Calculated properties

In experiments on HfO2 (P21/c), the band gap is 5.9 eV. Calculations on rutile HfO2 with GW (G0W0@PBE) yield a calculated energy gap of 5.52 eV. With PET-OMAD-S (machine-learned potential), we obtain for Cd5S3Se2 [Cm] (-1.5% biaxial strain in the (001) plane) an E(ε) − E(0) of 2.130 meV atom⁻¹ and an average in-plane normal stress (+ tensile, − compressive) of -0.882 GPa. Calculations on Fe2Au3Ni3 [P-4m2] with PBEsol yield a DOS near EF (about ±0.2 eV) of 1.119 states/eV per atom, a spin polarisation in the vicinity of the Fermi level of -76.79 % and a highest spin magnetic moment among all atomic sites of 3.169 μB. With GFN1-xTB (tight binding), we obtain for zincblende SnGe (biaxially strained by -1% in the (110) plane) an E(ε) − E(0) of 1.559 meV atom⁻¹ and an average in-plane normal stress (+ tensile, − compressive) of -0.921 GPa. Calculations on monoclinic CdZn3S3Se [Pm] (+1.5% biaxial strain parallel to (001), zero out-of-plane strain) with PBEsol yield a minimum optical phonon frequency ω_min at the Γ point (imaginary modes negative) of 51.51 cm^-1, a mean electronic dielectric constant ε∞ of 6.438 and a n∞ (orientational average) of 2.537. Calculations on Hf2CN [R-3m] (-0.75% uniaxial strain along [0001]) with revPBE yield a calculated energy gap of 0.00 eV. With r2SCAN+rVV10, we obtain for rhombohedral ScBiFe2O6 [R3] (FM ordering) a calculated energy gap of 1.23 eV. Calculations on cubic LiCuHf4S8 [F-43m] with SevenNet-l3i5 (machine-learned potential) yield a mean atomic volume of 20.2 Å³ per atom. With PBEsol, we obtain for orthorhombic Cd3Se2Te [Cmc21] (-2.4% uniaxial strain parallel to [100]) a lattice parameter along the a axis of 12.87 Å, a b-axis length of 7.690 Å, a unit cell dimension c of 7.222 Å, a density ρ of 5.787 g/cc, a mean nearest-neighbour distance of 2.655 Å and a minimum first-shell distance around Te of 2.791 Å. With r²SCAN, we obtain for cubic IrInAs [F-43m] a lattice parameter along the a axis of 6.188 Å, a density ρ of 10.71 g/cc and a mean nearest-neighbour distance of 2.679 Å. Calculations on cubic AuGaAl [F-43m] (biaxially strained by +4.5% in the (001) plane) with SCAN yield a DOS near EF (about ±0.2 eV) of 0.291 states/eV per atom and an average electron speed at the Fermi level of 10.90 10⁵ m/s. With HSE06@PBE, we obtain for GaAlN2 [P3m1] (P3m1 order with 17% unlike pairs) a calculated energy gap of 3.94 eV. With PBE, we obtain for Na2CO3 [P63/mmc] an electron band mass of 0.61 m₀. Calculations on cubic ThB6 [Pm-3m] (biaxially strained by +0.8% in the (001) plane) with r²SCAN yield a DOS near EF (about ±0.2 eV) of 0.221 states/eV per atom, an E(ε) − E(0) of 2.201 meV atom⁻¹ and an average in-plane normal stress (+ tensile, − compressive) of 4.344 GPa. Calculations on tetragonal PdNi2GeSi2 [P4mm] (pressurized to 4 GPa) with PBE yield a DOS near EF (about ±0.4 eV) of 0.288 states/eV per atom. Calculations on hcp Y [P63/mmc] (pressurized to 1.5 GPa) with revPBE yield a DOS near EF (about ±0.2 eV) of 1.912 states/eV per atom. Calculations on trigonal HfSnS4 [P-3m1] (biaxially strained by -1.2% in the (0001) plane) with GW (G0W0@PBE) yield a calculated Eg (direct) of 2.553 eV. With LDA, we obtain for SnSSe [Cc] (remark: doubtful) a harmonic mean of the directional hole effective masses of 0.499 m₀. With PBE, we obtain for BAlSb2 [P-4m2] (+2.4% uniaxial strain along [110]) a mean atomic volume of 24.3 Å³ per atom. In the lab, FeCu (alloy, Fm-3m) shows a saturation moment per atom of 1.162 μB (0 K, saturation magnetization). With WC, we obtain for FeCu [P4/mmm] a net magnetic moment μ of 1.27 Bohr magnetons per atom. Calculations on orthorhombic Ta3NbO10 [Amm2] (biaxially strained by -3.6% in the (001) plane) with PET-OMAD-S+D3(BJ) (machine-learned potential) yield an E(ε) − E(0) of 22.44 meV atom⁻¹ and an average in-plane normal stress (+ tensile, − compressive) of -5.972 GPa. With r²SCAN, we obtain for trigonal CoRuNiSi6 [P3m1] a density ρ of 5.335 g/cc, a mean nearest-neighbour distance of 2.314 Å, a lattice parameter along the a axis of 3.819 Å, a unit cell dimension c of 9.541 Å and an average distance from the Ru site to its 8 nearest neighbors of 2.422 Å. Measurements on ZrS2 (P-3m1) find a bulk modulus of 32.7 GPa (powder, synchrotron XRD without pressure medium). With GFN1-xTB (tight binding), we obtain for orthorhombic ZrS2 [Pca21] a bulk modulus B0 of 71 GPa. As measured, NaFeF3 (Cmcm) has a = 3.138, b = 10.209, c = 7.459 Å (on the paper's own axes). With PBE, we obtain for orthorhombic NaFeF3 [Cmcm] (biaxially strained by +1.5% in the (010) plane) a lattice parameter along the a axis of 3.194 Å, a b-axis length of 10.28 Å, a unit cell dimension c of 7.587 Å, a density ρ of 3.621 g/cc, a mean nearest-neighbour distance of 2.148 Å and a minimum first-shell distance around Na of 2.335 Å.